DFT results

r²SCAN+rVV10 predicts that Cu(C5H3O2N2)(N3) (C2/c) has a largest atomic magnetic moment of 0.63 μ_B, a magnetic polarization J of 0.00 T and an energy advantage of parallel spin alignment over the best alternative arrangement of -4 meV per magnetic atom.

r2SCAN predicts that SrCdGe (Pnma) has a shear modulus of elasticity of 30 GPa and a Young's modulus of 75 GPa.

r2SCAN predicts that cubic perovskite strontium stannate has a volume of 13.4 Å³/atom. Experiment gives SrSnO3 (Pnma) a volume of 13.13 Å³/atom (diffraction).

r²SCAN+rVV10 predicts that AgGa$_{15}$Ge$_4$Sb$_8$Te$_4$ (Cm) has a volume of 27.4 Å³/atom.

HSE06 predicts that CrTeCl (P3m1) has a calculated smallest direct band-gap energy E$_g$,dir of 2.52 eV.

r²SCAN+rVV10 predicts that BaIn$_2$Se$_4$ (P4/nbm) has a volume of 31.0 Å³/atom.

a calculation of the electrons' pair interaction (RPA screening on LDA's bands, with Morel-Anderson retardation) gives Zr$_4$Pd$_2$O (Fd$\bar{3}$m) a Coulomb pseudopotential μ* for a phonon energy of 25 meV of 0.17.

RPBE predicts that the La$_4$P$_3$Se (010) surface (Cmmm) has an energy of nitrogen adsorption with the revised Perdew–Burke–Ernzerhof (RPBE) functional of 0.32 eV.

r2SCAN predicts that the TmYPd (210) surface (Pnma) has a workfunction of 3.38 eV.

HSE06 gives LuTa$_3$O$_9$ (P2$_1$/m) a calculated bandgap energy of 4.98 eV.

PET-MAD, on structures that it relaxed and DFT didn't gives the HfMoSi (210) surface (Pnma) (remark: on (210), N next to Hf and Mo, H to Mo) an energy barrier for NH$_3$(ads) dissociation from a machine learning force field (MLFF), with structures optimised by the same model of 0.84 eV and an E$_{TS}$ for NH$_3$ dissociation (relaxed and evaluated with an ML potential) of -0.539 eV.

a calculation of effective masses (r²SCAN on HSE06+D3's structure, without spin-orbit coupling) predicts that Bi$_2$In$_4$S$_9$ (P2$_1$/m) has an energy separation between the highest and second-highest valence bands at the VBM k-point of 0.16 eV.

r²SCANh predicts that VIn$_{17}$Al$_{18}$P$_{36}$ (Pm) (remark: the magnetic order is undecided) has a magnetic moment per atom of 0.03 μB per atom.

RPA, on RPBE's structures gives the niobium tin carbide MAX phase (0001) surface (sites: 1) a RPA adsorption energy of OH of -2.12 eV.

the study of a defect in HSE06 (with r²SCAN's lattice and size correction) predicts that titanium at the zirconium position in ordered Hf$_{0.75}$Zr$_{0.25}$O$_2$ (P$\bar{1}$) has an E$_C$ − E$_D$ (HSE06) of 4.86 eV, an acceptor transition level of the defect above the valence band maximum (HSE06) of 3.63 eV and a HSE06-calculated depth ΔE of the deepest defect level from the closer of E$_c$ and E$_v$ of 1.92 eV.

LAK gives Ag$_2$HgSiSe$_4$ (I$\bar{4}$2m) a calculated difference between the direct and fundamental band gaps (LAK) of 0.08 eV.

r²SCAN, against HSE06's band edges gives manganese at the aluminum position in Al$_2$GeTe (I$\bar{4}$2d) an acceptor level position above E$_v$ of 0.71 eV and a deepest defect energy level (above the VBM or below the CBM, whichever is closer) of 0.71 eV.

r2SCAN predicts that CsSrH$_3$ (Pm$\bar{3}$m) has a magnetic moment per atom of 0.00 μB per atom.

r²SCAN+rVV10 predicts that MnPt$_2$Se$_6$ (C2/m) has a compression modulus of 39 GPa.

r2SCAN gives a beryllium interstitial in ordered Ta$_{0.4}$Nb$_{0.6}$ (Fmmm) an E$_{bind}$ (single Be interstitial) of -1.93 eV, a relaxation volume of one Be interstitial of 14.2 Å3 and a change in total magnetic moment of the cell on adding one Be atom of 0.00 μ_B.

r2SCAN gives SbO(AsO$_4$) (P2$_1$2$_1$2$_1$) a volume of 14.3 Å³/atom. Measurements on it find a volume of 14.04 Å³/atom (diffraction).

r²SCANh predicts that ordered Sr$_6$Sn$_{0.75}$Ge$_{0.25}$O$_8$ (Pm$\bar{3}$m) has a magnetic moment per atom of 0.00 μB per atom.

r2SCAN gives the (151) surface of Cu5Ge2 (Cmcm) a surface energy per unit area of 1.08 J m⁻².

the study of adsorption in HSE06+D4 (starting from r²SCAN's structures) gives the BaNi$_3$As$_2$ (001) surface (C2/m) a ΔE_H* (HSE06+D4) of -0.32 eV.